Computed values

Compound  Symmetry  Case  expt.  Theory  Remark  Result
Mn3Ni  Pm-3m, No. 221  -  -  r²SCAN+rVV10  doubtful  average DOS within approximately ±0.2 eV of the Fermi level 1.224 states/eV per atom; mean magnitude of the group velocity on the Fermi surface 2.929 10⁵ m/s
ordered SrCd2Al0.5In0.5Si  C2, No. 5  1.5 GPa  -  r²SCAN  without LO-TO splitting  highest-frequency Γ mode without LO–TO splitting 324 1/cm
Pd4GeSi  P4mm  -  -  HSE  without LO-TO splitting  highest-frequency Γ mode without LO–TO splitting 410 1/cm
Ti2NbCu3  P-6m2, No. 187  -  -  vdW-DF3-opt1  -  average DOS within approximately ±0.2 eV of the Fermi level 1.037 states/eV per atom
BaGeO3  R-3, No. 148  -  -  rigid-ion Morse (force field)  -  average volume per atom 14.0 A^3/atom
ordered Ga0.25Al0.75N  P-4m2, No. 115  (001)-plane biaxial strain: -3.6%, cell clamped out of plane  Ga0.25Al0.75N (alloy, wurtzite, P63mc): band gap 5.25 eV (film, 300 K, deep-UV photoluminescence)  AM05  -  calculated smallest direct gap 3.348 eV
SrIn2O4  Cmcm  -  -  r²SCAN+D3(BJ)-ATM  doubtful: it includes the strain energy of another functional's geometry  formation energy from the elements -2.25 eV per atom
RbO3Cl  R3m, No. 160  -  -  RS-DDH  -  calculated band-gap energy 9.07 eV
Nb3Ir  Pm-3n  -  -  GGA-PBEsol  -  average DOS within approximately ±0.4 eV of the Fermi level 0.760 states/eV per atom; Hill shear modulus 109.2 GPa; VRH Young's modulus 284.5 GPa; C11 456.0 GPa; C12 133.2 GPa; C44 83.64 GPa
TiReSeTe3  P3m1  -  -  LDA  -  average DOS within approximately ±0.2 eV of the Fermi level 0.728 states/eV per atom
Rb2NiBr5  I4mm, No. 107  at the lattice parameters of Cs2NiBr5  -  SevenNet-l3i5 (machine-learned potential)  -  wavenumber of the lowest-lying optical phonon at the Brillouin zone centre (negative if imaginary) 22.43 1/cm
AlNbO4  F-43m, No. 216  -  -  HSE06+BSE  -  exciton binding energy (lowest direct state) 2.886 eV; lowest optically allowed excitonic transition energy 4.160 eV; refractive index at 589 nm including excitonic effects 1.655
TaGeSi  Fdd2, No. 43  at the lattice parameters of MoGeSi  unstrained TaGeSi (phase not stated): band gap 0 eV (metallic, no gap)  PBEsol+SOC  -  calculated band-gap energy 0.00 eV
RuB  Immm, No. 71  -  -  r²SCAN  -  average DOS within approximately ±0.2 eV of the Fermi level 0.292 states/eV per atom; mean magnitude of the group velocity on the Fermi surface 6.509 10⁵ m/s; ħω_p (directional average) 5.891 eV; direction-averaged resistivity scaling figure of merit (ρ_0λ) 9.904 10⁻¹⁶ Ω m²
Ti4TaRh3  P4/mmm  -  -  r²SCAN  -  average DOS within approximately ±0.2 eV of the Fermi level 0.970 states/eV per atom
ordered Hg0.25Cd0.25Zn0.5Te  P-4m2, No. 115  -  -  GGA-PBEsol  -  calculated band-gap energy 0.43 eV